Simulation summary

TASK gives a Hg dopant on an In site (4-fold site) in AlIn3Se6 in No. 8 (site fraction 1/12) a largest local spin magnetic moment μ_spin of 0.138 μ_B. DFT (LDA) gives the (110) surface of VRhSb in F-43m (4.2 Å film) a largest local spin magnetic moment μ_spin of 1.238 μ_B. r²SCAN+rVV10 gives a neutral Ni-on-Te antisite in CuNi2TeO6 in R3 (40-atom cell) (remark: doubtful) a largest local spin magnetic moment μ_spin of 1.685 μ_B. BEEF-vdW predicts that the (010) facet of FeF2 (iron(II) fluoride) in No. 60 (11.5 Å thick film) (remark: not the ground state) has a largest local spin magnetic moment μ_spin of 3.688 μ_B. SOGGA gives NiCoLa2O6 in No. 148 (remark: doubtful: the moment doesn't fit the electron count, so bands are partly filled on this k-mesh) a largest local spin magnetic moment μ_spin of 1.080 μ_B. DFT (r2SCAN) gives a Rh dopant on a Be site in BeO (beryllium oxide) in No. 136 (site fraction 1/16) (remark: doubtful: two programs disagree under PBEsol) a largest local spin magnetic moment μ_spin of 2.156 μ_B. DFT-PBEsol predicts that a F dopant on an O site (site 5 of 8) in USrSe2O8 in No. 2 (site fraction 1/16) (remark: doubtful) has a largest local spin magnetic moment μ_spin of 0.133 μ_B. HISS gives VHfSe3Te in No. 8 a largest local spin magnetic moment μ_spin of 1.931 μ_B. mTASK gives a freestanding sheet of CdCl2-type cobalt chloride (thickness 1 layer) a largest local spin magnetic moment μ_spin of 2.746 μ_B. DFT-PBEsol predicts that V2MgP2O10 in No. 12 has a largest local spin magnetic moment μ_spin of 0.738 μ_B. hybrid DFT (HSE06) predicts that the (001) facet of PaCl4 (protactinium tetrachloride) in No. 141 (7.5 Å thick film) has a largest local spin magnetic moment μ_spin of 0.910 μ_B. r²SCAN+rVV10 gives the (100) surface of Mg4NiO5 in C2/m (4.3 Å film) a largest local spin magnetic moment μ_spin of 1.212 μ_B. DFT-PBEsol gives the (110) facet of GaCuDy2 in No. 123 (4.9 Å thick film) (remark: not the ground state; doubtful: the result may have an error that comes from the set-up or the analysis) a largest local spin magnetic moment μ_spin of 4.577 μ_B. DFT-PBEsol predicts that inverse spinel CuGa2O4 in Imma has a largest local spin magnetic moment μ_spin of 0.627 μ_B. vdW-DF2 gives KMnF3 in Pnma (remark: not the ground state) a largest local spin magnetic moment μ_spin of 4.561 μ_B. Experimentally, KMnF3 (Pnma) has an ordered moment of 4.8 μB (for Mn, give or take 0.2, at 10 K, by neutron diffraction, on a powder). DFT-PBEsol gives the (110) surface of TiAu2Al in P4/mmm (8.6 Å film) a largest local spin magnetic moment μ_spin of 0.980 μ_B. DFT-PBEsol predicts that a neutral interstitial Cu atom in SrSiV2O8 in No. 147 (36-atom host supercell) (remark: doubtful: the result may have an error that comes from the set-up or the analysis) has a largest local spin magnetic moment μ_spin of 0.172 μ_B. DFT (r2SCAN) gives MnMg2O3 in No. 71 a largest local spin magnetic moment μ_spin of 4.303 μ_B. SCAN+rVV10 gives Mo substituting for Si in cubic CaSiO3 perovskite in Pm-3m (1 in 8) (remark: doubtful: differences from other cells or methods may come from unequal k-meshes, smearings or other settings) a largest local spin magnetic moment μ_spin of 1.593 μ_B. TASK gives the (11-20) facet of VTa2O6 in No. 162 (5.2 Å thick film) a largest local spin magnetic moment μ_spin of 2.239 μ_B. DFT (LDA) gives VZrO4 in No. 12 a largest local spin magnetic moment μ_spin of 1.050 μ_B. DFT (r2SCAN) gives the (001) facet of FeCa4O5 in No. 87 (9.4 Å thick film) a largest local spin magnetic moment μ_spin of 3.608 μ_B. r²SCAN+rVV10 gives the (001) facet of CoTeO3 (cobalt tellurite) in No. 62 (7.9 Å thick film) (remark: not the ground state) a largest local spin magnetic moment μ_spin of 2.633 μ_B. DFT (LDA) predicts that MnGa2S4 in I-4 has a largest local spin magnetic moment μ_spin of 4.065 μ_B. rVV10 gives a neutral missing Se atom (next to 3 Mn and 1 V) in VMnSe3 in No. 6 (30-atom host supercell) (remark: doubtful) a largest local spin magnetic moment μ_spin of 3.467 μ_B. optB88-vdW predicts that P substituting for S (next to 2 Ac, 1 La and 3 Rb) in Rb2AcLaS4 in P2/m (1 in 16) (remark: doubtful: the result may have an error that comes from the set-up or the analysis) has a largest local spin magnetic moment μ_spin of 0.301 μ_B. r²SCAN+rVV10 predicts that the (010) facet of CrLaS3 in No. 62 (3.8 Å thick film) has a largest local spin magnetic moment μ_spin of 2.717 μ_B. DFT (r2SCAN) gives a neutral missing P atom (site 4 of 4) in B3P2Sb in No. 156 (48-atom host supercell) (remark: doubtful: the cell, or its vacuum, may be too small for this result) a largest local spin magnetic moment μ_spin of 0.374 μ_B. sX-LDA gives Re substituting for Cu in CuBS2 in I-42d (10% Re) (remark: doubtful: differences from other cells or methods may come from unequal k-meshes, smearings or other settings) a largest local spin magnetic moment μ_spin of 1.852 μ_B. DFT (LDA) predicts that Cu2Cr2SbS6 in No. 12 has a largest local spin magnetic moment μ_spin of 2.598 μ_B and a hole effective mass m_h* harmonically averaged over directions of 0.692 m_0. hybrid DFT (HSE06) gives V substituting for Ti (site 3 of 3) in PbTi3O7 in P21/m (1 in 12) (remark: doubtful: differences from other cells or methods may come from unequal k-meshes, smearings or other settings) a largest local spin magnetic moment μ_spin of 0.790 μ_B. hybrid DFT (HSE06) gives TmRbO2 in No. 166 a largest local spin magnetic moment μ_spin of 1.946 μ_B.